Calculated properties

| compound | symmetry | system | method | volume [Å³/atom] | expt. |
|---|---|---|---|---|---|
| wurtzite MgSe | P63mc | - | PBEsol | 26.1 | - |
| La2CuZnSi2 | Amm2 | - | HSE06 | 22.1 | - |
| ordered Mg₀.₄Cd₀.₆Se | Cm | - | PBEsol | 27.3 | - |
| ordered K₁.₅Na₀.₅Te₂O₅ | Pm | - | MACE-MPA-0+D3(BJ) (machine-learned potential) | 20.6 | - |
| ordered PbGe₀.₅Sn₀.₅ | P3m1 | - | vdW-DF3-opt1 | 35.0 | - |
| Cs₂CuAuI₆ | I4/mmm | - | MACE-MPA-0 (machine-learned potential) | 43.3 | - |
| Lu₂BiAsO₈ | C2 | - | r²SCAN+rVV10 | 11.9 | - |
| AgCuAl | I4mm | - | PET-OMAD-S (machine-learned potential) | 14.1 | - |
| GeSiC | P3m1 | - | HSE06 | 14.0 | - |
| ordered Sn₀.₇₅Ge₀.₂₅Te | P3m1 | - | vdW-DF3-opt2 | 33.8 | - |
| CuInSe2 | P-4m2 | -3% biaxial strain in the (001) plane | r2SCAN | 24.0 | unstrained CuInSe2 (I-42d): volume 24.30 Å³/atom (293 K, diffraction) |
| ZrRu₄Zn₂Ge | P4/mmm | - | rSCAN | 14.4 | - |